Simulation summary

F8GaLi5 (space group No. 65) was studied in DFT-r2SCAN, where its mean atomic volume equals 9.7 Å³ per atom.

ScFeP (space group Pnma) was studied in DFT-r2SCAN, where its mean atomic volume equals 14.4 Å³ per atom.

Within DFT-r2SCAN, Zr5Bi (space group Cmmm) is found to have a mean atomic volume of 23.3 Å³ per atom.

Within revTPSS, Al4Fe5Si (space group No. 123) is found to have a mean atomic volume of 11.2 Å³ per atom.

Within DFT-r2SCAN, IrNiZr (space group No. 74) is found to have a mean atomic volume of 15.2 Å³ per atom.

Within DFT-r2SCAN, AsMn4Sb3 (space group No. 187) is found to have a mean atomic volume of 20.6 Å³ per atom.

Within DFT-r2SCAN, GeNi2Sr (space group No. 194) is found to have a mean atomic volume of 19.0 Å³ per atom.

SrCu2In2 (space group C2/m) was studied in DFT-r2SCAN, where its mean atomic volume equals 22.6 Å³ per atom.

CuGaO3SSr2 (space group No. 129) was studied in DFT-r2SCAN, where its mean atomic volume equals 14.7 Å³ per atom.

Within DFT-r2SCAN, Ba5O14V5 (space group No. 164) is found to have a mean atomic volume of 14.5 Å³ per atom.

Within DFT-r2SCAN, LaNiIO6 (space group P312) is found to have a mean atomic volume of 13.4 Å³ per atom.

Ga3K (space group No. 119) was studied in DFT-r2SCAN, where its mean atomic volume equals 23.8 Å³ per atom. In the lab, it shows a volume of 24.30 Å³/atom (diffraction).

Within DFT-r2SCAN, C2LuNi (space group No. 38) is found to have a mean atomic volume of 11.4 Å³ per atom.

Within r2SCAN+U, BaF6Mn2 (space group No. 162) is found to have a mean atomic volume of 16.7 Å³ per atom.

BeCu15 (space group No. 229) was studied in DFT-r2SCAN, where its mean atomic volume equals 11.3 Å³ per atom.

Within DFT-r2SCAN, NOTi3 (space group No. 161) is found to have a mean atomic volume of 11.1 Å³ per atom.

Within r2SCAN+rVV10, Ag2InBSe4 (space group I-4) is found to have a mean atomic volume of 23.1 Å³ per atom.

Within DFT-r2SCAN, Ca2CrNbO6 (space group No. 14) is found to have a mean atomic volume of 11.4 Å³ per atom.

Within DFT-r2SCAN, C5Ca4Co2Ni (space group No. 12) is found to have a mean atomic volume of 15.4 Å³ per atom.

half-Heusler TiPtSn (space group F-43m) was studied in DFT-r2SCAN, where its mean atomic volume equals 19.8 Å³ per atom. Measurements on it find a volume of 19.48 Å³/atom (diffraction).

Within DFT-r2SCAN, CoGe3Sc (space group No. 65) is found to have a mean atomic volume of 16.8 Å³ per atom.

Within DFT-r2SCAN, Cu6ZnSi (space group P-6m2) is found to have a mean atomic volume of 11.7 Å³ per atom.

Within rev-vdW-DF2, Te5Tm (space group No. 63) is found to have a mean atomic volume of 34.7 Å³ per atom.

Within r2SCAN+rVV10, Cs2CuSe4Ta (space group No. 70) is found to have a mean atomic volume of 33.0 Å³ per atom.

Within DFT-r2SCAN, Cu3Mn3S8 (space group No. 166) is found to have a mean atomic volume of 16.9 Å³ per atom.

Mg2Ni2H5 (space group P4/mmm) was studied in DFT-r2SCAN, where its mean atomic volume equals 7.8 Å³ per atom.

CrB-type AlHf was studied in DFT-r2SCAN, where its mean atomic volume equals 18.7 Å³ per atom.

Within DFT-r2SCAN, Nd3P2Te (space group No. 164) is found to have a mean atomic volume of 27.8 Å³ per atom.

Within DFT-PBEsol, TiV5 (space group No. 12) is found to have a mean atomic volume of 13.5 Å³ per atom.

Within DFT-r2SCAN, Tb4CdS2 (space group Cmcm) is found to have a mean atomic volume of 25.1 Å³ per atom.

AlPPt5 (space group No. 123) was studied in DFT-r2SCAN, where its mean atomic volume equals 14.9 Å³ per atom.

Within DFT-r2SCAN, YO(OH) (space group P21/m) is found to have a mean atomic volume of 11.0 Å³ per atom.